{"compound": "WMoO6", "space_group": "R3m", "method": "GW (G0W0@r2SCAN)", "computed min. direct gap [eV]": 3.60, "Z_VBM": 0.72, "QP weight at the CBM": 0.77, "computed band-gap energy (incl. SOC) [eV]": 3.47, "computed direct band gap with SOC [eV]": 3.52}
{"compound": "BaIn2La2Mg2", "space_group": "R-3m", "method": "DFT-r2SCAN", "ε2 at 3 eV excluding the intraband (Drude) term": 8.7, "ε2 at 5 eV excluding the intraband (Drude) term": 4.7}
{"compound": "AgF6KNa", "space_group": "C2", "method": "DFT-r2SCAN", "conduction-band effective mass at 6° from [101] [mₑ]": 18}
{"compound": "Au3Ca2Ge2", "space_group": "C2/m", "method": "DFT-r2SCAN", "average net Bader charge per Ca atom [e]": 1.41, "average net Bader charge per Au atom [e]": -0.74, "average net Bader charge per Ge atom [e]": -0.30}
{"compound": "As2Ca2Cu", "space_group": "C2/m", "method": "DFT-r2SCAN", "ε2 at 3 eV excluding the intraband (Drude) term": 14, "ε2 at 5 eV excluding the intraband (Drude) term": 7.4}
{"compound": "C2MgO6Rb2", "space_group": "R-3m", "method": "r2SCAN shifted to the HSE06 gap", "direct optical absorption onset E_onset at 1 μm⁻¹ [eV]": 7.53, "computed excess of the optical onset over the energy gap [eV]": 1.22, "direct optical absorption onset E_onset at 10 μm⁻¹ [eV]": 8.18, "direct absorption coefficient at 589 nm [per μm]": 0.00, "ideal solar conversion efficiency of a 0.5 micron thick PV cell without phonon-assisted absorption [%]": 0.0}
{"compound": "C12F18InK3O12", "space_group": "P-3", "method": "DFT-r2SCAN", "electric field gradient (EFG) Vzz at indium nuclei [×10²¹ V/m²]": -2.60, "EFG asymmetry parameter η at the In site": 0.00, "modulus of the indium nuclear quadrupole coupling e²Qq/h [MHz]": 48.6, "In NQR frequency ν_NQR (highest line) [MHz]": 8.10}
{"compound": "Mg5MnCl12", "space_group": "C2/m", "method": "r2SCAN+U+rVV10", "minimum magnesium–chlorine bond distance d_min [angstrom]": 2.50, "minimum manganese–chlorine bond distance d_min [angstrom]": 2.54}
{"compound": "NiNp2O9Rb3", "space_group": "P-3m1", "method": "DFT-HSE06", "computed band gap [eV]": 1.4}
{"compound": "LiBrO4·3H2O", "space_group": "P63mc", "method": "r2SCAN+rVV10", "band gap pressure coefficient [meV/GPa]": -119, "computed slope of Eg versus the natural logarithm of volume [eV]": 3.03, "computed hydrostatic deformation potential of the lowest direct gap (dE/d ln V) [eV]": 3.27, "K [GPa]": 25.4}
{"compound": "NiPtSi", "space_group": "Pnma", "method": "DFT-r2SCAN", "colour parameter L*": 81, "CIELAB a*": 1, "color parameter b*": 10, "C*ab": 10}
{"compound": "AgB2AsO6", "space_group": "C2/c", "method": "r2SCAN+rVV10", "number of electrons in occupied 4d states per Ag atom": 9.9, "normalized first moment of the occupied Ag 4d projected density of states about the VBM [eV]": -1.96, "number of electrons in occupied 2p states per B atom": 1.1, "normalized first moment of the occupied B 2p projected density of states about the VBM [eV]": -6.86, "number of electrons in occupied 4s states per As atom": 0.6, "normalized first moment of the occupied As 4s projected density of states about the VBM [eV]": -9.86}
{"compound": "AgIr2Zn3", "space_group": "Cmmm", "method": "DFT-r2SCAN", "Drude plasma energy ħΩ_p [eV]": 4.89, "rms Fermi velocity ⟨v_F²⟩^(1/2) [×10⁵ m/s]": 8.49, "ρ·λ [×10⁻¹⁶ Ω m²]": 19.0, "smallest intraband plasma frequency [eV]": 4.41, "ωp,max [eV]": 5.40, "resistivity scaling figure of merit ρλ for the best axis [×10⁻¹⁶ Ω m²]": 16.0}
{"compound": "AgS3Br", "space_group": "P-1", "method": "r2SCAN+rVV10", "hole effective mass along a direction 5° from [1−10] [mₑ]": 1.1, "hole effective mass along a direction 5° from [110] [mₑ]": 1.2, "hole eff. mass (2° from ab-plane normal) [mₑ]": 19}
{"compound": "Au11LaPt", "space_group": "C2/m", "method": "DFT-r2SCAN", "N(EF) [per eV per atom]": 0.28}
{"compound": "AgMg3Y3Zn2", "space_group": "P-62m", "method": "DFT-r2SCAN", "N(EF) [per eV per atom]": 0.78}
{"compound": "Ag5Pd6Sn", "space_group": "P2/m", "method": "DFT-r2SCAN", "minimum palladium–tin bond distance d_min [angstrom]": 2.71, "minimum palladium–silver bond distance d_min [angstrom]": 2.73}
{"compound": "Cs2Li2SiSe4", "space_group": "P-1", "method": "r2SCAN+rVV10", "average net Bader charge per Cs atom [e]": 0.80, "average net Bader charge per Li atom [e]": 0.88, "average net Bader charge per Si atom [e]": 2.22, "average net Bader charge per Se atom [e]": -1.39}
{"compound": "K2Po2Zn", "space_group": "Ibam", "method": "r2SCAN+rVV10", "computed band gap [eV]": 1.8}
{"compound": "CaZrGeO5", "space_group": "P-1", "method": "r2SCAN+SOC", "magnitude of the valence-band spin splitting [meV]": 0.00, "linear spin-splitting coefficient for holes [eV Å]": 0.00, "conduction-band spin splitting [meV]": 0.00, "spin-splitting strength α in the conduction band [eV Å]": 0.00}
{"compound": "Ca2Ge3Zn2", "space_group": "Cmcm", "method": "DFT-r2SCAN", "electric field gradient (EFG) Vzz at zinc nuclei [×10²¹ V/m²]": -2.23, "EFG asymmetry parameter η at the Zn site": 0.68, "modulus of the zinc nuclear quadrupole coupling e²Qq/h [MHz]": 6.57, "Zn NQR frequency ν_NQR (highest line) [MHz]": 1.83}
{"compound": "Br25NaTc12", "space_group": "P-1", "method": "r2SCAN+rVV10", "band gap pressure coefficient [meV/GPa]": -52.8, "computed slope of Eg versus the natural logarithm of volume [eV]": 0.81, "computed hydrostatic deformation potential of the lowest direct gap (dE/d ln V) [eV]": 0.79, "K [GPa]": 15.3}
{"compound": "AgGd3S7Sn", "space_group": "P63", "method": "DFT-r2SCAN", "number of electrons in occupied 4d states per Ag atom": 9.8, "normalized first moment of the occupied Ag 4d projected density of states about the VBM [eV]": -3.58, "number of electrons in occupied 5d states per Gd atom": 1.8, "number of electrons in occupied 4f states per Gd atom": 7.1, "normalized first moment of the occupied Gd 4f projected density of states about the VBM [eV]": -4.70, "number of electrons in occupied 5s states per Sn atom": 1.2}
{"compound": "Ra2Pb3O8", "space_group": "C2/m", "method": "DFT-r2SCAN", "me* (DOS) [mₑ]": 0.35, "effective density of states at the conduction band edge at 300 K [per cm³]": 5.3e+18, "spacing of the two lowest CBs [eV]": 2.47, "effective hole mass [mₑ]": 3.0, "mh* (DOS) [mₑ]": 5.0, "valence band effective density of states Nv at 300 K [per cm³]": 2.8e+20}
{"compound": "BS (boron monosulfide)", "space_group": "R3m", "method": "r2SCAN+rVV10", "computed hydrostatic deformation potential of the lowest direct gap (dE/d ln V) [eV]": 2.80, "K [GPa]": 32.1, "measured": "BS (rhombohedral r-BS, R-3m): bulk modulus 42.2 GPa (powder, 300 K, synchrotron X-ray diffraction in diamond anvil cell)"}
{"compound": "AgS4Y5", "space_group": "C2/m", "method": "DFT-r2SCAN", "modulus of rigidity (G) [GPa]": 45.5, "E [GPa]": 116, "Poisson ratio (ν)": 0.27, "ρ_calc [g/cm³]": 5.11, "K [GPa]": 85.6, "universal anisotropy index (5G_V/GR + KV/KR − 6)": 1.2}
{"compound": "OSeZr", "space_group": "P4/nmm", "method": "DFT-r2SCAN", "minimum zirconium–oxygen bond distance d_min [angstrom]": 2.21, "minimum zirconium–selenium bond distance d_min [angstrom]": 2.88}
{"compound": "Co3Mn4Pt", "space_group": "Pmmm", "method": "DFT-r2SCAN", "fractional change in magnetic moment per fractional change in volume": 0.26, "K [GPa]": 193}
{"compound": "MgSiO3 (magnesium metasilicate)", "space_group": "Pbca", "method": "DFT-r2SCAN", "modulus of rigidity (G) [GPa]": 79.0, "E [GPa]": 191, "Poisson ratio (ν)": 0.21, "ρ_calc [g/cm³]": 3.21, "K [GPa]": 108, "universal anisotropy index (5G_V/GR + KV/KR − 6)": 0.10, "measured": "shear modulus 75.7 GPa (295 K, Voigt-Reuss-Hill average of measured elastic constants), Poisson's ratio 0.22 (enstatite), density 3.18 g/cm³ (enstatite (orthorhombic), 293 K), bulk modulus 108 GPa (enstatite, 298 K, adiabatic); MgSiO3 (phase not stated): Young's modulus 90 GPa (ceramic)"}
{"compound": "Br2ClSc2", "space_group": "C2/m", "method": "r2SCAN+rVV10", "energy above the ground-state hull [meV atom⁻¹]": 1, "E_coh [eV/atom]": 4.32, "ρ_calc [g/cm³]": 3.58}
{"compound": "Br8Cs6Pb", "space_group": "R-3", "method": "r2SCAN+SOC", "magnitude of the valence-band spin splitting [meV]": 0.00, "linear spin-splitting coefficient for holes [eV Å]": 0.00, "conduction-band spin splitting [meV]": 0.00, "spin-splitting strength α in the conduction band [eV Å]": 0.00}
{"compound": "Na2SrCeF8", "space_group": "I-4m2", "method": "DFT-r2SCAN", "mean Na Bader volume [Å3]": 8.4, "mean Sr Bader volume [Å3]": 15.9, "mean Ce Bader volume [Å3]": 14.9, "mean F Bader volume [Å3]": 15.3}